DFT results

formula, symmetry, system, method, remark, result, experimental value
LuNbO4, P-4m2, -, SevenNet-l3i5 (machine-learned potential), without LO-TO splitting, maximum zone-center phonon frequency (no LO-TO splitting) 650 cm⁻¹, -
Sc₂PdIn, "F-43m, cubic", -, MACE-MPA-0 (machine-learned potential), without LO-TO splitting, maximum zone-center phonon frequency (no LO-TO splitting) 209 cm⁻¹, -
ordered InAs₀.₇₅Sb₀.₂₅, "Amm2, orthorhombic", "-4.5% biaxial strain in (001), no Poisson relaxation", PBEsol+D3, -, strain energy Es 49.89 meV per atom; ⟨σ∥⟩ (tension positive) -6.616 GPa, -
Al₂SiO₅, "Cmcm, orthorhombic", -, PBEsol+D3, doubtful: it includes the strain energy of another functional's geometry, total energy with respect to the Pnnm structure 53.76 meV per atom, -
bcc Ag, -, -, GFN1-xTB (tight binding), -, total energy with respect to the P63/mmc structure 38.29 meV per atom, -
Ga5P2As2Sb, I-4m2, -, PBE0, -, theoretical VBM–CBM gap 2.0 eV, -
monoclinic TaTe₂, "C2/m, monoclinic", uniaxial [100] strain of +2%, DFT (LDA), -, D(E) averaged from about 0.2 eV below to about 0.2 eV above EF 0.360 states/eV per atom, -
In₂SbF, "P-6m2, hexagonal", -, DFT (LDA), -, atomic volume 23 Å³ per atom, -
Ir2PtCoSi4, Pm, -, SevenNet-l3i5 (machine-learned potential), -, lowest ω_opt(Γ) (< 0 if imaginary) 50.68 cm⁻¹, -
ordered Si₀.₅Ge₀.₅, "Pmma, orthorhombic", (010) plane strained biaxially by +1%, Tersoff (force field), -, atomic volume 22 Å³ per atom, -
ZnIn₂Te₄, "Fd-3m, cubic", -, DFT (PBE), doubtful, D(E) averaged from about 0.4 eV below to about 0.4 eV above EF 0.158 states/eV per atom, -
rock-salt SnTe, "Fm-3m, cubic", uniaxial [110] strain of +1.6%, DFT (r2SCAN), -, atomic volume 33 Å³ per atom, unstrained SnTe (Fm-3m): volume = 31.11 Å³/atom (diffraction)
Pt2CuAl, P4/mmm, +0.5% biaxial strain in the (100) plane, DFT (PBE), -, atomic volume 14 Å³ per atom, -
TaWMo₂Se₈, -, ultrathin sheet, DFT (PBE), -, average nearest-neighbor distance 2.555 Å; vertical height h between the lowest and highest atoms 3.361 Å; unit-cell parameter a 6.728 Å; lattice parameter b 11.65 Å; average W-site bond length (6 nearest neighbors) 2.553 Å, -
NbW₃O₈, "P2/m, monoclinic", in the NbTi₃O₈ lattice, DFT (PBEsol), -, D(E) averaged from about 0.4 eV below to about 0.4 eV above EF 0.546 states/eV per atom, -
CuIn₃, "Pm-3m, cubic", -, DFT (PBEsol), -, calculated density 8.065 g cm⁻³; average nearest-neighbor distance 3.097 Å; unit-cell parameter a 4.380 Å; smallest separation between any copper atom and another atom 3.097 Å, -
klockmannite CuSe, P63/mmc, -1.2% biaxial strain in the (0001) plane, DFT (LDA), -, unit-cell parameter a 3.870 Å; lattice parameter c 17.11 Å; calculated density 6.400 g cm⁻³; average nearest-neighbor distance 2.301 Å; minimum distance from Se to its nearest neighbors 2.234 Å; distance from Se to its farthest first-shell neighbor 2.408 Å, "unstrained CuSe (klockmannite, P63/mmc): density = 6.122 g/cm³ (298 K, X-ray density); unstrained CuSe (klockmannite, approximately B18 type, P63/mmc): a = 3.94, c = 17.25 Å (subcell; superstructure a'=12a)"
Si₆Ge₃CSn₂, "Cm, monoclinic", -, DFT (PBEsol), -, theoretical VBM–CBM gap 0.0 eV, -
Li2SnN2, P-3m1, "+1.5% uniaxial strain along [0001], other dimensions held", HSE06@PBE, -, theoretical VBM–CBM gap 3.0 eV, -
SrPd₂Sb₂, "I4/mmm, tetragonal", external pressure of 8 GPa, MACE-MPA-0 (machine-learned potential), -, atomic volume 22 Å³ per atom, -
tetragonal SrSnO₃, "I4/mcm, tetragonal", (100) plane strained biaxially by +1.5%, DFT (PBEsol), -, strain energy Es 4.848 meV per atom; ⟨σ∥⟩ (tension positive) 4.035 GPa, -
D022 TaAl3, I4/mmm, -, PET-OMAD-S (machine-learned potential), -, atomic volume 16 Å³ per atom, "volume = 15.75 Å³/atom (293 K, diffraction)"
orthorhombic tridymite (SiO2), C2221, -1.5% uniaxial strain along [010], DFT (PBE), -, strain energy Es 0.723 meV per atom; axial stress under uniaxial loading (tensile positive) -1.006 GPa, -
TiV₂NbSi₄, "Pmm2, orthorhombic", -, SCAN, doubtful: it includes the strain energy of another functional's geometry, formation energy from the elements -0.4 eV per atom, -